rhombohedral RbGeI3 in #161 by r2SCAN+rVV10 with independent particles and HSE06's gap → high-frequency dielectric constant ε_∞ in the independent-particle approximation 6.65, polarization anisotropy of the absorption onset 0.14 eV, optical absorption coefficient α at 589 nm 10.29 per μm
rhombohedral LiLuTi2O6 in #146 by hybrid DFT (HSE06) → calculated E_g (direct) 5.49 eV, density 5.46 g/cm³, energy relative to competing phases 17 meV atom⁻¹
monoclinic Zr3TiO8 in #7 by DFT (r2SCAN) → V/N 11.2 Å3/atom
rhombohedral La2CoAlO6 in #148, temperature: 300 by Boltzmann equation in r2SCAN+U → isotropically averaged lattice contribution to the thermal conductivity at 300 K (DFT+U, r2SCAN functional) 5.40 W/m·K, lattice thermal conductivity along the least conductive direction at 300 K (BTE, r2SCAN+U) 4.85 W/m·K, κ_L,max/κ_L,min at 300 K from the r²SCAN+U phonon BTE 1.34, mean fractional phonon linewidth ⟨Γ/ω⟩ at T = 300 K from r²SCAN+U 2.3 %, coherence fraction κ_C/κ_L at 300 K (r2SCAN+U, BTE) 9 %
trigonal TeSe2 in #164 by r2SCAN+rVV10 → density 5.76 g/cm³, energy relative to competing phases 12 meV atom⁻¹, energy of cohesion 2.64 eV/atom
cubic Ti6PtCd in #200 by DFT (r2SCAN) → density 7.43 g/cm³, energy of cohesion 4.68 eV/atom, DOS(E_F) 1.01 per eV per atom
LaRh3B in Pm-3m by DFT (r2SCAN) → reflectance at a wavelength of 58.4 nm from time-dependent density functional theory 16.4 %, reflectance at a wavelength of 30.4 nm from time-dependent density functional theory 2.11 %, 1/α at 58.4 nm (TDDFT) 5.4 nm, 1/α at 30.4 nm (TDDFT) 15.6 nm
cubic RhPS in #198 by r2SCAN+rVV10 → electron density-of-states effective mass 9.04 mₑ, minimum directional electron effective mass 1.54 mₑ, largest principal value of the conduction-band effective mass tensor 1.54 mₑ, splitting between the lowest and next conduction bands at the conduction band minimum 0.52 eV, m*_DOS,h 2.49 mₑ, m_h* along the lightest direction 0.45 mₑ
orthorhombic MoO3·H2O in #36 by r2SCAN+rVV10 → ΔH_f -1.63 eV/atom; vs experiment: H2MoO4 (white, P-1): formation enthalpy = -250 kcal/mol (298 K)
hexagonal CsNaO2 in #194 by DFT (r2SCAN) → density 4.16 g/cm³, energy relative to competing phases 43 meV atom⁻¹
hexagonal InSn5Ta2S4 in #187 by r2SCAN+rVV10 → ΔH_f -0.59 eV/atom
monoclinic BiSnSe2Br in #12 by r2SCAN+rVV10 → V/N 30.0 Å3/atom
tetragonal TiSb2 in #140 by DFT (r2SCAN) → density 7.44 g/cm³, energy relative to competing phases -39 meV atom⁻¹, energy of cohesion 3.68 eV/atom, DOS(E_F) 0.18 per eV per atom
monoclinic FeGeSe2 in #7 by DFT (r2SCAN) → total magnetic moment per atom 0.00 μB per atom
monoclinic PbV2O6 in #12 by hybrid DFT (HSE06) → calculated electronic band gap 2.75 eV; vs experiment: PbV2O6 (Pnma): band gap = 2.6 eV
trigonal TlGeSbTe3 in #156 by r2SCAN+rVV10 → min. optical phonon freq. (Γ point) 43 cm^-1, frequency of the highest optical mode at the Γ point (LO–TO splitting included) 167 cm^-1